Computed values

With r²SCAN+U, we obtain for CoF₃ (space group I4₁/a) a cell volume per atom of 16.6 Å^3/atom. In experiments on CoF3 (R-3c), the volume is 12.09 Å³/atom (diffraction).
With r2SCAN meta-GGA, we obtain for YbAgSb (space group Pnma) a shear modulus of elasticity of 27 GPa and a Young's modulus E of 70 GPa.